First-principles data

Task: estimate the PBE result for HfZr3Cu2 (P2/m).
Answer: calculated band gap 0.00 eV

Task: estimate the PBE result for Sc2O3 (R-3c) (remark: without LO-TO splitting).
Answer: highest zone-center phonon 623 cm⁻¹
Measurements on Sc2O3 (Ia-3) find a highest zone-centre phonon of 669 cm⁻¹ (powder, Raman).

Task: estimate the GW (G0W0 from PBE) result for zinc-blende SiGe (F-43m) (at 4 GPa).
Answer: calculated smallest direct gap 3.174 eV

Task: estimate the HSE06@PBE result for BAl2As2Sb (Cm) (remark: doubtful: the step to a band edge, which was taken from another method's bands, may not hold here).
Answer: calculated band gap 0.66 eV

Q: What does PBEsol give for Sn3SiC4 (Amm2) (ordered Ima2 structure) (remark: doubtful: it includes the strain energy of another functional's geometry)?
A: The formation energy is 0.59 eV per atom.

Task: estimate the PET-OMat-S+D3(BJ) (machine-learned potential) result for InGa3Se4 (P3m1).
Answer: volume 25.7 Å³ per atom

Task: estimate the PBE result for HfMoWTiO8 (Pmmm) (biaxially strained by -1% in the (100) plane) (remark: doubtful: the average over energy may be far from the value at the Fermi level itself, and can even change the other way).
Answer: density of states within about 0.4 eV of the Fermi level 0.484 states/eV per atom

Q: What does PBE+U give for LiNiVO4 (Imma)?
A: The volume is 10.2 Å³ per atom.

Q: What does PBEsol+D3(BJ) give for CdMg2ZnS3Se (Cm)?
A: The volume is 22.3 Å³ per atom.

Q: What does MACE-MPA-0 (machine-learned potential) give for TaW (Cmmm) (-4.5% uniaxial strain along [010], other dimensions held)?
A: The lowest optical phonon at the zone centre (negative if imaginary) is 132.8 cm⁻¹.

Task: estimate the PBEsol result for SnGeSi2O8 (Pmmm).
Answer: calculated band gap 2.29 eV

Task: estimate the PBE+D3(BJ) result for 1T-SnSSe.
Answer: elastic constant C33 31.55 GPa and elastic constant C44 10.89 GPa

Q: What does PBEsol give for rock-salt YP (Fm-3m)?
A: The density of states within about 0.2 eV of the Fermi level is 0.116 states/eV per atom.

Q: What does PBE+D3(BJ) give for W3MoS8 (Imm2) (uniaxial [100] strain of -1%)?
A: The volume is 17.3 Å³ per atom.

Task: estimate the bond-order (force field) result for ZnCdTe2 (P-4m2) (pressurized to 1.5 GPa).
Answer: volume 29.7 Å³ per atom

Task: estimate the PBEsol result for Ba2SrTi3O9 (Cmmm) ((001) in-plane biaxial strain of +2%, no out-of-plane cell relaxation).
Answer: mean distance to the nearest neighbour 2.155 Å, shortest distance from Ba to its first shell of neighbours 2.816 Å and longest distance from Ba to its first shell of neighbours 2.886 Å

Task: estimate the PBE+D3(BJ) result for TaMoAs2Cl2 (Cm) (-2.4% uniaxial strain along [001]).
Answer: calculated band gap 0.00 eV

Q: What does PBEsol give for Ca2TiSnO6 (P4/mmm)?
A: The calculated band gap is 1.76 eV.

Q: What does PBE give for Ga5AlP6 (Pm) (remark: doubtful)?
A: The electron effective mass is 0.20 electron masses.

Task: estimate the SevenNet-0 (machine-learned potential) result for ZnCuSi (P-62m).
Answer: elastic constant C44 3.45 GPa and Poisson's ratio (Hill average) 0.467

Q: What does PBE give for PtMg2 (Fm-3m)?
A: The density of states within about 0.2 eV of the Fermi level is 0.296 states/eV per atom, the mean Fermi velocity is 9.598 10⁵ m/s, the shear modulus (Hill average) is 25.76 GPa, the Young's modulus (Hill average) is 68.81 GPa, the elastic constant C11 is 110.3 GPa and the elastic constant C12 is 49.38 GPa.

Task: estimate the r²SCAN result for CdIn2Te4 (Ama2).
Answer: volume 36.5 Å³ per atom
When CdIn2Te4 (I-4) is measured, the volume is 34.10 Å³/atom (diffraction).

Task: estimate the LDA result for Ga2SbI (P-6m2) (remark: doubtful: it includes the strain energy of another functional's geometry).
Answer: formation energy -0.06 eV per atom

Task: estimate the LDA result for LiIn3 (Pm-3m) (remark: without LO-TO splitting).
Answer: highest zone-center phonon 241 cm⁻¹

Task: estimate the PBEsol result for MoSiC2 (P63mc) (pressurized to 6 GPa).
Answer: density of states at the Fermi level 0.329 states/eV per atom

Task: estimate the PBEsol result for TaNbO5 (Pm) (-1% uniaxial strain along [001]).
Answer: volume 13.7 Å³ per atom

Q: What does PBE give for TiSiN2O (Cc)?
A: The lowest optical phonon at the zone centre (negative if imaginary) is 144.5 cm⁻¹, the mean electronic relative permittivity is 4.816 and the long-wavelength refractive index (mean over directions) is 2.195.

Q: What does MS2 give for TaCo3 (Pm-3m) (lattice fixed to that of TaRu3)?
A: The density of states within about 0.2 eV of the Fermi level is 0.374 states/eV per atom, the mean Fermi velocity is 3.196 10⁵ m/s, the spin polarisation near the Fermi level is -79.57 % and the largest spin moment on one atom is 0.934 μB.

Task: estimate the PET-MAD-S 1.6 (machine-learned potential) result for cubic perovskite CsSnF3.
Answer: formation energy -2.62 eV per atom

Q: What does PBEsol give for Zn2SSe (Cm) (+1% biaxial strain in the (100) plane)?
A: The volume is 21.0 Å³ per atom.

Task: estimate the PBEsol result for L12 Au3Ni (Pm-3m) (at 6 GPa) (remark: doubtful).
Answer: density of states within about 0.2 eV of the Fermi level 0.574 states/eV per atom

Task: estimate the PBE result for K2VSbO6 (Fm-3m) (pressurized to 9 GPa).
Answer: lowest optical phonon at the zone centre (negative if imaginary) 147.7 cm⁻¹ and birefringence (extraordinary less ordinary index) 0.000